DFT results

ZnBe4Se5 (R3m), temperature: 300, bands: hse06, carriers: holes, doping: 19; r2SCAN's bands fitted to HSE06's (with spin-orbit coupling); band-gap energy of the bands employed, from HSE06 with spin-orbit coupling (SOC) 3.24 eV
1T-platinum ditelluride; r2SCAN+rVV10; formation enthalpy -0.4 eV atom⁻¹; vs experiment: formation enthalpy = -81 kJ/mol (powder, 298.15 K, calorimetry)
Rb2KInF6 (Fm-3m); HSE06; total magnetic moment per atom 0.0 Bohr magnetons per atom
LaAl4 (I4/mmm); r2SCAN; mean atomic volume 21 Å³ per atom
RbIO3 (rubidium iodate) (Cmc21); r2SCAN; calculated bandgap energy 3.1 eV; vs experiment: RbIO3 (R3m): band gap = 4.0 eV (powder)
Nb3V4Pd (Im-3m); r2SCAN+rVV10, from the optical spectrum; plasma frequency of the Drude term 4.44 eV
RbNaS (P4/nmm); r2SCAN+rVV10; mean atomic volume 27 Å³ per atom; vs experiment: volume = 27.78 Å³/atom (diffraction)
NaSnN (P63mc); r2SCAN; calculated density 4.95 g/cm³; signed distance to the hull of all other phases (positive above) 1 meV per atom; cohesive energy 3.22 eV atom⁻¹
Bi2ZrO4Cl2 (P4/mmm); r2SCAN+rVV10; total magnetic moment per atom 0.0 Bohr magnetons per atom
Cu2CdGeO4 (C222); HSE06; formation enthalpy -1.1 eV atom⁻¹
CsRb3NaH5 (R3m); r2SCAN+rVV10; mean atomic volume 24 Å³ per atom
CaCu2S2 (P-3m1); HSE06; calculated bandgap energy 2.5 eV
Zr3Si2 (P4/mbm); r2SCAN; total magnetic moment per atom 0.0 Bohr magnetons per atom
ZrTiNbAs (Cmcm); r2SCAN; mean atomic volume 18 Å³ per atom
Li2PtH2 (Immm); r2SCAN; calculated density 7.12 g/cm³; signed distance to the hull of all other phases (positive above) -29 meV per atom; cohesive energy 3.25 eV atom⁻¹; density of states at the Fermi level 0.07 per eV per atom
LaTcSi3 (I4mm); PBEsol; formation enthalpy -0.6 eV atom⁻¹
La5AcIn2 (I4/mmm); linear response in r2SCAN; electron-phonon coupling constant λ (r2SCAN) 2.69
Tl4SeCl2 (I-42d); r2SCAN+rVV10; hole effective mass in the heaviest direction 2.55 m_0; VB1–VB2 splitting at the VBM 0.00 eV; minimum CB to CB+1 separation ΔE_min around the CBM 0.55 eV; minimum energy spacing between the highest and second-highest valence bands near the band edge 0.00 eV; larger of the average electron and hole effective masses 0.85 m_0
CoNiBeSi (P42/mmc); r2SCAN, quasi-harmonic to first order; mean linear thermal expansion coefficient at 300 K from r2SCAN 9.5 ppm/°C; linear thermal expansivity α averaged from 300 K to 1000 K using the r2SCAN meta-GGA 10.9 ppm/°C; average Grüneisen parameter at 300 K (r2SCAN) 1.71; r2SCAN thermal pressure coefficient at 300 K 6.10 MPa/K
Cs2SiAsP (P-1); r2SCAN+rVV10; mean atomic volume 33 Å³ per atom
CaAcN3 (Cm); PBEsol; mean atomic volume 16 Å³ per atom
Mg4H7F (Cm); HSE06; formation enthalpy -0.6 eV atom⁻¹
MgPd2Ga (Fm-3m); r2SCAN, from the optical spectrum; plasma frequency of the Drude term 7.81 eV
NaAlSeS (C2/c); r2SCAN; total magnetic moment per atom 0.0 Bohr magnetons per atom
K2Au (Fm-3m); PBE; mean atomic volume 44 Å³ per atom
elpasolite Cs2LiLaCl6 (Fm-3m); PBEsol; calculated density 3.49 g/cm³; vs experiment: Cs2LiLaCl6 (elpasolite, Fm-3m): density = 3.3 g/cm³ (single crystal, Ce-doped)
LiPd2H (I4/mmm); PBEsol; electron-phonon resistivity at 300 K 4 μΩ·cm
Zr2N2S (P63/mmc); HSE06; calculated bandgap energy 1.4 eV; vs experiment: Zr2N2S (P63/mmc): optical gap = 2.9 eV (film, nanostructure, 99 nm, ellipsometry)
Bi(BF4)F2 (Cm); r2SCAN+rVV10; static dielectric constant 12
PrB6 (praseodymium hexaboride) (Pm-3m); PBEsol, quasi-harmonic to first order; mean linear CTE (300–1000 K, PBEsol) 8.5 ppm/°C; PBEsol coefficient of linear thermal expansion (CLTE) at 300 K, averaged over the three axes 6.5 ppm/°C; PBEsol Grüneisen parameter γ at 300 K 1.50; vs experiment: linear thermal expansion coefficient = 7.5 10⁻⁶/K (mean from 293 K to between 773 and 1073 K, X-ray lattice constants)
Hg2RhSeF5 (Cm); r2SCAN+D4; formation enthalpy -1.4 eV atom⁻¹
BaCu2GeAs (I4mm); LDA; calculated density 7.33 g/cm³; density of states at the Fermi level 0.33 per eV per atom